Relaxed structures from a DFT study of interstitial Pt in ZrSiO4 (I41/amd)

They can include metastable forms and reference structures, such as a clean host or a free molecule. Learned potentials proposed many of the starting structures, and made any amorphous part.

A periodic cell (O168PtSi42Zr42, charge -3, atomic moments summing to 0.8 μB), relaxed in r2SCAN with forces of up to 0.14 eV/Å left:
253
Lattice="-13.2452 0 5.988 -6.6226 -13.2452 0 3.3113 3.3113 14.9701" pbc="T T T"
O -4.547 -8.225 0.292
Si -3.315 -4.964 0.746
O -6.919 -12.684 1.195
O -6.647 -10.286 1.164
O -9.955 -12.788 1.812
O -3.314 -6.175 1.825
O -3.312 -3.737 1.806
Si -6.621 -4.949 2.241
Zr -3.297 -1.639 2.215
Si -6.714 -11.469 2.272
O -5.395 -1.656 2.649
O -7.853 -8.25 2.678
O -5.423 -8.228 2.671
O -1.237 -1.666 2.681
O -12.035 -11.578 3.298
O -7.839 -4.969 3.311
O -5.4 -4.949 3.309
O -7.922 -11.493 3.354
O -5.535 -11.354 3.401
Zr -9.963 -11.582 3.747
Zr -9.929 -4.965 3.733
Zr -3.308 -4.967 3.733
Si -6.616 -1.652 3.719
Si -6.634 -8.244 3.751
O -9.8 -2.896 4.09
O -9.948 -9.489 4.157
O -9.935 -7.061 4.171
O -3.314 -7.035 4.191
O -3.296 -2.879 4.154
O -3.318 -0.433 4.162
O -13.244 -9.498 4.8
O -13.246 -7.058 4.813
O -6.627 -7.021 4.82
O -6.611 -2.87 4.791
O -6.608 -0.432 4.78
O 0.016 -0.433 4.779
O -6.668 -9.436 4.856
Zr -13.256 -11.595 5.235
Zr -6.625 -11.555 5.24
Si -9.951 -8.282 5.241
Zr -6.626 -4.942 5.242
Si -9.939 -1.736 5.244
Si -3.297 -1.661 5.223
Zr -13.249 -4.97 5.251
O -15.347 -11.575 5.53
O -17.731 -11.329 5.548
O -11.149 -11.547 5.624
O -8.725 -11.591 5.686
O -11.147 -5.029 5.651
O -8.714 -4.978 5.668
O -4.534 -4.956 5.666
O -2.091 -4.96 5.668
O -11.148 -2.193 6.187
O -11.174 -8.304 6.307
O -8.737 -8.287 6.321
O -4.541 -8.263 6.322
O -15.341 -8.237 6.302
O -8.689 -1.676 6.298
O -4.509 -1.695 6.298
O -2.08 -1.642 6.301
Si -9.964 -11.596 6.725
Zr -13.273 -8.333 6.747
Zr -6.638 -8.267 6.738
Si -9.94 -5.018 6.732
Si -3.312 -4.969 6.733
Zr -13.206 -1.694 6.725
Zr -6.592 -1.602 6.717
Si -16.429 -11.648 6.79
O -13.363 -10.403 7.141
O -13.263 -3.82 7.131
O -6.397 0.423 7.096
O -6.647 -10.361 7.173
O -13.248 -6.24 7.18
O -6.632 -6.179 7.169
O -6.614 -3.741 7.153
O -0.021 0.433 7.168
Pt -11.224 0.111 7.61
O -16.564 -10.267 7.737
O -9.991 -10.385 7.809
O -9.946 -6.245 7.798
O -3.314 -6.188 7.802
O -3.299 -3.751 7.808
O -3.343 0.423 7.786
O -15.193 -12.287 7.893
O -9.901 -3.853 7.858
Si -13.577 -11.661 8.221
Si -6.673 -11.589 8.238
Zr -16.57 -8.298 8.241
Zr -9.957 -8.303 8.236
Zr -3.322 -8.292 8.225
Si -13.244 -5.003 8.23
Si -6.623 -4.952 8.23
Zr -9.815 -1.771 8.248
Zr -3.296 -1.655 8.219
O -7.747 -1.678 8.637
O -14.47 -8.285 8.696
O -12.037 -8.299 8.661
O -7.861 -8.276 8.665
O -5.419 -8.267 8.656
O -12.036 -1.894 8.711
O -5.339 -1.672 8.682
O -1.213 -1.65 8.652
O -12.158 -11.683 9.258
O -14.464 -4.963 9.306
O -12.029 -4.985 9.314
O -7.834 -4.974 9.315
O -5.4 -4.953 9.298
O -1.28 1.657 9.296
O 1.173 1.659 9.311
Zr -16.501 -11.596 9.606
O -14.404 -11.12 9.6
Zr -10.078 -11.607 9.694
Si -6.635 -8.271 9.73
Zr -9.936 -4.992 9.737
Zr -3.309 -4.968 9.723
Si -13.264 -1.695 9.737
Si -6.565 -1.65 9.739
Si 0.005 -1.65 9.725
Si -13.239 -8.272 9.753
O -16.627 -9.476 10.147
O -3.333 -7.055 10.144
O -9.806 -0.458 10.147
O -3.307 -0.437 10.144
O -9.971 -9.512 10.164
O -9.941 -7.075 10.159
O -9.879 -2.92 10.209
O -3.286 -2.877 10.158
O -6.634 -9.49 10.796
O -13.259 -7.024 10.799
O -6.623 -7.05 10.799
O -13.299 -2.88 10.848
O -6.602 -2.873 10.807
O -6.636 -0.434 10.811
O 0.003 -0.431 10.795
O -13.112 -9.412 10.901
Zr -13.27 -11.538 11.245
Si -16.572 -8.279 11.224
Si -9.941 -8.291 11.234
Si -3.33 -8.277 11.215
Zr -13.252 -4.963 11.235
Zr -6.623 -4.96 11.227
Si -9.899 -1.652 11.226
Si -3.303 -1.65 11.22
Zr -0.041 1.667 11.213
O -4.533 -4.951 11.638
O -2.097 -4.961 11.644
O -4.542 1.653 11.634
O -2.109 1.652 11.647
O 2.07 1.697 11.646
O -17.802 -11.621 11.663
O -11.157 -4.973 11.66
O -8.713 -4.987 11.66
O -15.314 -11.65 11.769
O -15.346 -8.296 12.297
O -8.71 -8.284 12.291
O -4.538 -8.273 12.294
O -11.139 -8.237 12.329
O -8.708 -1.665 12.335
O -11.141 -1.642 12.279
O -4.526 -1.647 12.287
O -2.088 -1.637 12.295
Zr -13.242 -8.266 12.74
Zr -6.615 -8.269 12.729
Si -9.935 -4.965 12.727
Si -3.318 -4.951 12.713
Zr -13.233 -1.638 12.716
Zr -6.622 -1.633 12.725
Zr 0.005 -1.643 12.719
Si -9.968 1.634 12.728
Si -3.325 1.661 12.709
O -6.648 -10.359 13.136
O -6.628 -6.168 13.142
O -6.623 -3.734 13.144
O -0.007 0.447 13.142
O -13.238 -10.357 13.185
O -13.251 -6.173 13.155
O -13.236 -3.734 13.164
O -6.603 0.422 13.189
O -16.606 -10.38 13.805
O -9.961 -10.362 13.779
O -9.93 -6.178 13.803
O -3.341 -6.163 13.781
O -9.941 -3.742 13.793
O -3.319 -3.722 13.774
O -9.993 0.43 13.833
O -3.337 0.445 13.787
Zr -9.935 -8.271 14.218
Zr -3.252 -8.253 14.224
Si -13.243 -4.956 14.226
Si -6.622 -4.951 14.217
Zr -9.931 -1.647 14.226
Zr -3.312 -1.637 14.214
Si -6.638 1.655 14.236
Si -0.014 1.671 14.213
O -7.853 -8.269 14.64
O -5.424 -8.227 14.607
O -12.021 -1.657 14.642
O -5.399 -1.669 14.641
O -1.228 -1.64 14.646
O -14.477 -8.276 14.652
O -12.033 -8.266 14.661
O -7.844 -1.666 14.653
O -14.466 -4.96 15.292
O -12.022 -4.962 15.293
O -7.844 -4.952 15.286
O -5.406 -4.94 15.29
O -7.868 1.655 15.296
O -5.419 1.665 15.309
O -1.249 1.661 15.268
O 1.184 1.699 15.293
Si -13.259 -8.278 15.73
Si -6.62 -8.262 15.703
Zr -9.931 -4.961 15.719
Zr -3.306 -4.933 15.705
Si -6.619 -1.658 15.712
Zr -9.964 1.656 15.723
Zr -3.325 1.67 15.709
O -16.58 -9.494 16.13
O -9.926 -9.485 16.121
O -9.929 -7.048 16.132
O -9.924 -2.871 16.141
O -3.312 -2.85 16.132
O -3.319 -0.419 16.139
O -9.95 -0.437 16.154
O -13.265 -9.503 16.791
O -13.262 -7.045 16.781
O -6.633 -7.039 16.772
O -13.247 -2.87 16.78
O -6.618 -2.872 16.792
O -6.626 -0.435 16.768
Si -9.942 -8.271 17.201
Zr -13.239 -4.962 17.219
Zr -6.62 -4.964 17.216
Si -9.932 -1.656 17.222
Zr -6.633 1.66 17.229
O -8.711 -4.959 17.638
O -11.142 -4.947 17.627
O -8.735 1.628 17.639
O -4.521 1.686 17.618
O -11.165 -8.281 18.246
O -15.351 -8.276 18.253
O -11.159 -1.68 18.28
O -8.71 -1.649 18.287
Zr -13.267 -8.26 18.737
Si -9.932 -4.96 18.711
Si -9.955 1.662 18.714
O -13.202 -6.124 19.088
O -13.256 -3.716 19.127
O -6.697 2.836 19.169
O -10.027 0.413 19.742
O -9.892 2.885 19.784
Si -13.246 -4.942 20.2
O -12.039 -1.669 20.623

A periodic cell (O168PtSi42Zr42, charge -1, atomic moments summing to 0.9 μB), relaxed in r2SCAN:
253
Lattice="-13.2452 0 5.988 -6.6226 -13.2452 0 3.3113 3.3113 14.9701" pbc="T T T"
O -4.53 -8.263 0.304
Si -3.311 -4.962 0.747
O -7.083 -12.695 1.102
O -6.592 -10.33 1.171
O -9.936 -12.803 1.802
O -3.312 -6.181 1.82
O -3.308 -3.743 1.82
Si -6.619 -4.963 2.244
Zr -3.311 -1.646 2.238
Si -6.578 -11.545 2.272
O -7.839 -8.266 2.671
O -5.402 -8.262 2.689
O -5.4 -1.652 2.674
O -1.223 -1.67 2.669
O -12.015 -11.59 3.315
O -7.839 -4.972 3.313
O -5.4 -4.954 3.316
O -7.823 -11.57 3.35
O -5.45 -11.27 3.48
Zr -9.914 -11.591 3.74
Zr -9.927 -4.979 3.732
Zr -3.311 -4.963 3.742
Si -6.621 -1.649 3.745
Si -6.628 -8.262 3.755
O -9.849 -2.898 4.109
O -9.926 -9.504 4.168
O -9.935 -7.068 4.168
O -3.314 -7.048 4.174
O -3.307 -2.874 4.169
O -3.31 -0.436 4.159
O -13.25 -9.504 4.807
O -13.242 -7.068 4.811
O -6.619 -7.03 4.815
O -6.624 -2.872 4.812
O 0.057 -0.454 4.772
O -6.62 -0.434 4.822
O -6.689 -9.441 4.871
Zr -13.263 -11.593 5.241
Zr -6.621 -11.563 5.247
Si -9.937 -8.287 5.242
Zr -13.249 -4.989 5.235
Zr -6.623 -4.959 5.241
Si -9.927 -1.725 5.233
Si -3.31 -1.652 5.236
O -17.729 -11.27 5.502
O -15.354 -11.57 5.632
O -11.162 -11.593 5.665
O -8.722 -11.599 5.666
O -11.151 -4.987 5.661
O -8.714 -4.986 5.662
O -4.533 -4.96 5.667
O -2.094 -4.976 5.669
O -15.338 -8.269 6.309
O -11.163 -8.301 6.307
O -8.728 -8.269 6.325
O -4.531 -8.28 6.314
O -11.142 -2.02 6.253
O -8.708 -1.673 6.312
O -4.53 -1.656 6.307
O -2.093 -1.636 6.312
Si -9.942 -11.597 6.733
Si -16.599 -11.544 6.709
Zr -13.252 -8.295 6.736
Zr -6.633 -8.27 6.739
Si -9.932 -5.003 6.735
Si -3.313 -4.968 6.738
Zr -13.303 -1.749 6.709
Zr -6.62 -1.648 6.743
O -13.298 -3.822 7.125
O -13.258 -10.376 7.162
O -6.627 -10.369 7.172
O -13.236 -6.228 7.17
O -6.624 -6.182 7.164
O -6.623 -3.744 7.164
O -6.619 0.437 7.18
O -0.002 0.427 7.16
Pt -11.591 0.094 7.485
O -9.93 -10.379 7.809
O -16.587 -10.33 7.811
O -9.947 -6.226 7.804
O -3.316 -6.187 7.81
O -9.879 -3.822 7.846
O -3.304 -3.747 7.808
O -3.311 0.432 7.81
O -9.476 0.55 7.878
Si -13.244 -11.584 8.248
Zr -16.562 -8.277 8.237
Zr -9.939 -8.295 8.236
Zr -3.315 -8.283 8.233
Si -13.247 -5.003 8.236
Si -6.621 -4.964 8.236
Zr -3.299 -1.655 8.23
Si 0.001 1.647 8.231
Zr -9.875 -1.749 8.261
O -14.467 -8.283 8.664
O -12.027 -8.299 8.665
O -7.847 -8.277 8.663
O -5.407 -8.278 8.655
O -12.034 -2.022 8.717
O -7.797 -1.673 8.663
O -5.373 -1.656 8.665
O -1.212 -1.655 8.655
O -12.005 -11.591 9.301
O -14.465 -4.984 9.309
O -12.029 -4.986 9.311
O -7.833 -4.985 9.317
O -5.398 -4.961 9.302
O -1.216 1.649 9.307
O 1.222 1.648 9.301
O -14.416 -11.509 9.37
Zr -16.543 -11.569 9.742
Si -13.247 -8.284 9.735
Si -6.624 -8.279 9.729
Zr -9.931 -4.989 9.736
Zr -3.309 -4.969 9.73
Si -13.25 -1.724 9.737
Si -6.59 -1.656 9.738
Si 0.007 -1.653 9.727
Zr -3.307 1.649 9.731
O -3.324 -7.062 10.147
O -16.523 -9.486 10.167
O -9.932 -9.508 10.162
O -9.939 -7.07 10.159
O -9.872 -2.902 10.189
O -3.298 -2.877 10.156
O -9.954 -0.446 10.154
O -3.299 -0.437 10.156
O -13.231 -9.489 10.824
O -6.624 -9.5 10.797
O -13.249 -7.062 10.805
O -6.618 -7.061 10.802
O -6.605 -2.874 10.81
O -6.606 -0.433 10.805
O 0.008 -0.433 10.798
O -13.33 -2.896 10.861
Zr -13.236 -11.582 11.232
Si -16.553 -8.268 11.233
Si -9.939 -8.288 11.231
Si -3.32 -8.286 11.216
Zr -13.251 -4.976 11.24
Zr -6.624 -4.966 11.226
Si -9.927 -1.658 11.231
Si -3.303 -1.657 11.227
Zr 0 1.659 11.222
O -4.531 -4.956 11.642
O 2.088 1.673 11.645
O -17.772 -11.614 11.684
O -15.334 -11.598 11.658
O -11.156 -4.969 11.656
O -8.714 -4.986 11.656
O -2.091 -4.971 11.65
O -4.527 1.653 11.653
O -2.09 1.656 11.655
O -15.337 -8.266 12.31
O -11.157 -8.28 12.303
O -8.719 -8.28 12.301
O -4.534 -8.283 12.294
O -11.148 -1.682 12.303
O -4.525 -1.653 12.296
O -2.086 -1.651 12.299
O -8.708 -1.638 12.305
Zr -13.246 -8.282 12.73
Zr -6.631 -8.267 12.722
Si -9.934 -4.973 12.725
Si -3.315 -4.957 12.718
Zr -13.241 -1.657 12.719
Zr -6.617 -1.653 12.725
Zr 0.003 -1.651 12.72
Si -9.926 1.644 12.735
Si -3.31 1.655 12.725
O -6.635 -10.363 13.147
O -6.636 -6.17 13.133
O -0.015 0.441 13.139
O -13.248 -10.373 13.157
O -13.245 -6.191 13.154
O -13.241 -3.749 13.166
O -6.622 -3.741 13.15
O -6.623 0.434 13.156
O -16.546 -10.376 13.801
O -9.942 -10.369 13.795
O -9.94 -6.19 13.799
O -3.346 -6.173 13.786
O -9.924 -3.752 13.795
O -3.309 -3.736 13.787
O -9.918 0.428 13.811
O -3.316 0.436 13.796
Zr -9.939 -8.28 14.224
Zr -3.325 -8.258 14.21
Si -13.243 -4.972 14.227
Si -6.621 -4.963 14.219
Zr -9.929 -1.661 14.222
Zr -3.307 -1.652 14.221
Si -6.625 1.652 14.227
Si -0.03 1.658 14.212
O -12.031 -8.285 14.647
O -5.451 -8.192 14.583
O -12.018 -1.656 14.646
O -7.839 -1.667 14.644
O -5.399 -1.661 14.642
O -1.222 -1.639 14.649
O -14.469 -8.286 14.651
O -7.863 -8.274 14.651
O -14.464 -4.974 15.295
O -12.021 -4.971 15.294
O -7.839 -4.971 15.293
O -5.401 -4.96 15.291
O 1.177 1.64 15.289
O -7.844 1.653 15.298
O -5.405 1.653 15.297
O -1.246 1.659 15.286
Si -13.249 -8.288 15.722
Si -6.624 -8.266 15.705
Zr -9.929 -4.97 15.717
Zr -3.304 -4.965 15.714
Si -6.619 -1.662 15.713
Zr -9.934 1.651 15.719
Zr -3.319 1.661 15.721
O -16.574 -9.504 16.13
O -9.933 -9.495 16.14
O -9.934 -7.058 16.146
O -9.92 -2.878 16.136
O -3.303 -2.868 16.14
O -9.937 -0.441 16.146
O -3.317 -0.429 16.145
O -13.244 -9.508 16.792
O -13.243 -7.059 16.781
O -6.61 -7.056 16.79
O -13.245 -2.872 16.785
O -6.617 -2.88 16.788
O -6.626 -0.439 16.773
Si -9.924 -8.279 17.217
Zr -13.237 -4.96 17.213
Zr -6.614 -4.973 17.215
Si -9.93 -1.662 17.214
Zr -6.623 1.654 17.221
O -8.704 -4.975 17.641
O -11.138 -4.949 17.624
O -8.717 1.631 17.638
O -4.527 1.679 17.64
O -15.341 -8.299 18.255
O -11.145 -8.287 18.285
O -11.153 -1.677 18.279
O -8.71 -1.66 18.285
Zr -13.246 -8.254 18.705
Si -9.929 -4.973 18.706
Si -9.938 1.654 18.708
O -13.175 -6.132 19.08
O -13.251 -3.722 19.134
O -6.677 2.856 19.18
O -9.993 0.409 19.75
O -9.913 2.866 19.785
Si -13.237 -4.952 20.196
O -12.032 -1.669 20.625

A periodic cell (O168PtSi42Zr42, charge +1, atomic moments summing to 0.9 μB), relaxed in r2SCAN:
253
Lattice="-13.2452 0 5.988 -6.6226 -13.2452 0 3.3113 3.3113 14.9701" pbc="T T T"
O -4.532 -8.276 0.333
Si -3.31 -4.952 0.745
O -7.048 -12.771 1.201
O -6.655 -10.34 1.15
O -9.929 -12.806 1.807
O -3.309 -6.169 1.822
O -3.313 -3.737 1.821
Si -6.619 -4.951 2.249
Zr -3.332 -1.649 2.244
Si -6.657 -11.481 2.302
O -7.841 -8.268 2.675
O -5.404 -8.274 2.688
O -1.224 -1.711 2.657
O -5.406 -1.646 2.67
O -12.018 -11.592 3.308
O -7.839 -4.959 3.317
O -5.398 -4.949 3.319
O -7.866 -11.506 3.37
O -5.457 -11.338 3.447
Zr -9.932 -11.581 3.747
Zr -9.928 -4.98 3.731
Zr -3.312 -4.946 3.749
Si -6.626 -1.649 3.741
Si -6.629 -8.257 3.758
O -9.877 -2.891 4.121
O -9.943 -9.499 4.17
O -9.938 -7.063 4.169
O -3.317 -7.038 4.175
O -3.312 -2.864 4.167
O -3.297 -0.429 4.16
O -13.227 -9.508 4.808
O -13.248 -7.076 4.812
O -6.622 -7.027 4.817
O -6.613 -2.867 4.813
O -6.62 -0.432 4.816
O 0.002 -0.411 4.775
O -6.663 -9.446 4.867
Zr -13.199 -11.589 5.222
Si -9.94 -8.282 5.244
Zr -13.246 -5.01 5.224
Zr -6.619 -4.956 5.244
Si -9.911 -1.717 5.233
Si -3.295 -1.645 5.238
Zr -6.629 -11.549 5.278
O -15.266 -11.473 5.601
O -11.142 -11.596 5.669
O -8.714 -11.59 5.681
O -17.711 -11.473 5.692
O -11.155 -4.975 5.669
O -8.713 -4.977 5.663
O -4.528 -4.955 5.669
O -2.09 -4.957 5.668
O -15.341 -8.286 6.31
O -11.162 -8.291 6.314
O -8.726 -8.273 6.322
O -4.536 -8.257 6.326
O -11.128 -1.912 6.294
O -8.694 -1.705 6.316
O -4.515 -1.644 6.309
O -2.075 -1.646 6.308
Si -9.928 -11.596 6.749
Si -16.405 -11.442 6.71
Zr -13.248 -8.3 6.74
Si -9.93 -5.007 6.732
Si -3.309 -4.96 6.741
Zr -13.339 -1.789 6.688
Zr -6.59 -1.654 6.731
Zr -6.633 -8.259 6.75
O -13.267 -3.802 7.148
O -13.242 -10.378 7.168
O -6.618 -10.363 7.181
O -13.246 -6.22 7.162
O -6.624 -6.176 7.166
O -6.617 -3.739 7.167
O -6.631 0.432 7.165
O 0.01 0.438 7.166
Pt -11.68 0.25 7.376
O -9.666 0.465 7.716
O -9.936 -10.377 7.818
O -9.941 -6.216 7.811
O -3.311 -6.178 7.817
O -9.892 -3.806 7.836
O -3.305 -3.739 7.811
O -3.31 0.431 7.816
O -16.491 -10.329 7.86
Si -13.241 -11.596 8.242
Zr -9.94 -8.296 8.237
Zr -3.316 -8.27 8.245
Zr -16.557 -8.231 8.249
Si -13.248 -5.009 8.24
Si -6.619 -4.96 8.24
Zr -9.841 -1.781 8.241
Zr -3.289 -1.654 8.239
Si 0.007 1.654 8.243
O -14.471 -8.273 8.666
O -12.03 -8.291 8.664
O -7.848 -8.275 8.665
O -5.404 -8.27 8.67
O -12.022 -1.713 8.657
O -7.808 -1.675 8.663
O -5.379 -1.651 8.656
O -1.205 -1.654 8.655
O -14.459 -11.581 9.325
O -12.021 -11.596 9.31
O -14.465 -4.979 9.31
O -12.021 -4.971 9.3
O -7.838 -4.969 9.314
O -5.399 -4.962 9.31
O -1.215 1.65 9.311
O 1.226 1.656 9.314
Si -13.249 -8.281 9.737
Si -6.627 -8.277 9.735
Zr -9.927 -5.003 9.745
Zr -3.307 -4.961 9.733
Si -13.266 -1.663 9.734
Si -6.587 -1.656 9.737
Si 0.014 -1.655 9.729
Zr -3.307 1.65 9.736
Zr -16.535 -11.536 9.797
O -9.951 -0.429 10.1
O -16.544 -9.472 10.186
O -9.942 -9.508 10.161
O -9.944 -7.072 10.159
O -3.302 -7.054 10.168
O -9.906 -2.875 10.152
O -3.302 -2.873 10.157
O -3.301 -0.436 10.158
O -13.253 -9.498 10.812
O -6.628 -9.495 10.807
O -13.245 -7.058 10.806
O -6.629 -7.058 10.808
O -13.242 -2.872 10.809
O -6.604 -2.873 10.805
O -6.608 -0.431 10.799
O 0.013 -0.436 10.801
Si -9.949 -8.29 11.231
Si -3.302 -8.275 11.235
Si -16.56 -8.247 11.249
Zr -13.245 -4.969 11.233
Zr -6.619 -4.964 11.231
Si -3.304 -1.654 11.23
Si -9.932 -1.631 11.209
Zr -6.607 1.658 11.235
Zr 0 1.656 11.227
O -11.151 -4.965 11.647
O -17.76 -11.597 11.676
O -15.338 -11.582 11.657
O -8.715 -4.974 11.65
O -4.53 -4.955 11.652
O -2.089 -4.956 11.652
O -4.53 1.653 11.652
O -2.092 1.659 11.653
O 2.091 1.676 11.658
O -15.34 -8.252 12.315
O -11.166 -8.281 12.303
O -8.729 -8.279 12.301
O -4.532 -8.269 12.306
O -4.526 -1.652 12.299
O -2.087 -1.655 12.303
O -11.15 -1.636 12.281
O -8.711 -1.624 12.278
Zr -13.253 -8.277 12.731
Zr -6.653 -8.27 12.714
Si -9.934 -4.964 12.724
Si -3.31 -4.949 12.72
Zr -6.619 -1.654 12.721
Zr 0.002 -1.656 12.719
Zr -13.232 -1.649 12.723
Si -3.312 1.659 12.724
Si -9.924 1.66 12.75
O -13.244 -6.183 13.15
O -6.63 -6.179 13.143
O -6.625 -3.743 13.146
O -6.626 0.438 13.149
O -0.023 0.436 13.137
O -13.251 -10.37 13.152
O -6.633 -10.364 13.152
O -13.238 -3.743 13.15
O -16.548 -10.362 13.812
O -9.944 -10.367 13.793
O -9.94 -6.182 13.795
O -3.318 -6.174 13.789
O -9.931 -3.739 13.787
O -3.306 -3.737 13.801
O -9.915 0.44 13.815
O -3.315 0.44 13.796
Zr -9.947 -8.276 14.219
Zr -3.39 -8.235 14.192
Si -13.242 -4.963 14.223
Si -6.624 -4.961 14.219
Zr -9.926 -1.652 14.215
Zr -3.309 -1.643 14.22
Si -6.629 1.656 14.223
Si -0.041 1.652 14.208
O -7.863 -8.276 14.644
O -5.445 -8.229 14.608
O -12.014 -1.656 14.64
O -7.84 -1.666 14.635
O -5.4 -1.66 14.641
O -1.219 -1.646 14.647
O -14.47 -8.282 14.653
O -12.032 -8.283 14.652
O -14.461 -4.965 15.295
O -12.024 -4.967 15.296
O -7.842 -4.965 15.292
O -5.402 -4.959 15.29
O 1.177 1.617 15.281
O -7.842 1.657 15.303
O -5.411 1.656 15.296
O -1.245 1.662 15.291
Si -13.251 -8.285 15.721
Si -6.644 -8.268 15.713
Zr -9.933 -4.965 15.713
Zr -3.314 -4.933 15.722
Si -6.622 -1.662 15.709
Zr -9.932 1.658 15.733
Zr -3.325 1.664 15.714
O -9.928 -9.497 16.132
O -9.929 -7.055 16.138
O -9.926 -2.875 16.135
O -3.303 -2.86 16.148
O -9.931 -0.434 16.149
O -3.314 -0.424 16.144
O -16.55 -9.495 16.157
O -13.252 -9.501 16.804
O -13.251 -7.066 16.795
O -6.626 -7.054 16.788
O -13.24 -2.875 16.789
O -6.618 -2.877 16.789
O -6.629 -0.441 16.775
Si -9.926 -8.279 17.201
Zr -13.245 -4.962 17.213
Zr -6.625 -4.967 17.214
Si -9.93 -1.66 17.212
Zr -6.622 1.643 17.215
O -11.154 -4.977 17.639
O -8.713 -4.967 17.634
O -4.534 1.675 17.64
O -8.708 1.652 17.66
O -15.344 -8.283 18.32
O -11.146 -8.291 18.266
O -11.15 -1.677 18.285
O -8.713 -1.663 18.29
Zr -13.224 -8.278 18.683
Si -9.931 -4.98 18.705
Si -9.937 1.663 18.716
O -13.258 -6.183 19.13
O -13.249 -3.744 19.137
O -6.638 2.877 19.2
O -9.982 0.416 19.767
O -9.933 2.866 19.816
Si -13.251 -4.963 20.209
O -12.024 -1.655 20.63
